We ran PBEsol on PdPb2 (I4/mcm) (at 1.5 GPa) and found that its volume per atom is 22.5 Å3/atom. In experiments on PdPb2 (I4/mcm) at ambient pressure, the volume is 22.95 Å³/atom (diffraction).